Simulation summary

TiCu [P-6m2] by EAM (force field) (remark: doubtful: it relaxed to a cell whose proportions differ from the given one's by over 8%) => volume per atom 15 Å^3/atom; vs lab value: TiCu (P4/mmm): volume 14.08 Å³/atom (diffraction)
AgMo7 [Im-3m] by EAM (force field) (remark: without LO-TO splitting) => highest-frequency Γ mode without LO–TO splitting 276 cm⁻¹
Al3B4N6P [Imm2], +3% (100) biaxial strain by MACE-MPA-0 (machine-learned potential) => volume per atom 9 Å^3/atom
Pb2Ga2Te5 [Cm] by DFT (PBEsol) => crystallographic density Dx 6.772 g cm⁻³, average nearest-neighbour interatomic distance 2.687 Å, lattice constant a 13.15 Å, b-axis lattice constant 6.427 Å, unit cell dimension c 8.603 Å, β (conventional cell) 126.5 °
Al2InGa3As6 [P31m], -0.8% (0001) biaxial strain by PBE+D3(BJ) => harmonic average of the effective mass of holes over crystal directions 0.136 mₑ
orthorhombic NiGe [Pnma] by DFT (PBE) => electronic DOS in a window of about ±0.2 eV centered on the Fermi energy 0.299 states/eV per atom
Al2AsBi [P3m1] by PET-OMat-S (machine-learned potential) => Voigt–Reuss–Hill shear modulus 24.18 GPa, polycrystalline Young's modulus (Hill) 62.06 GPa, second-order elastic constant C11 81.19 GPa, second-order elastic constant C12 32.08 GPa, second-order elastic constant C13 27.36 GPa, second-order elastic constant C33 93.91 GPa
ZnMn3O7 [R-3], -1% (0001) biaxial strain by DFT (PBEsol) => strain along the (0001) plane normal 1.108 %
Pd2TeSe3 [P21], -2.25% (010) biaxial strain by DFT (PBE) => electronic DOS in a window of about ±0.4 eV centered on the Fermi energy 0.548 states/eV per atom
ZrSnSSe3 [P3m1], +2.4% (0001) biaxial strain by DFT-LDA => volume per atom 24 Å^3/atom
2H-GaP, under uniaxial strain of +2.4% in the [11-20] direction, other dimensions fixed by PBE0@PBE => calculated bandgap energy 2.4 eV; vs lab value: GaP (P63mc): band gap 2.19 eV (nanostructure, film, 10 K, photoluminescence excitation)
GaSe [P63/mmc], +2% biaxial strain in the (11-20) plane by DFT (PBE) => volume per atom 22 Å^3/atom; vs lab value: unstrained GaSe (P-6m2): volume 24.14 Å³/atom (diffraction)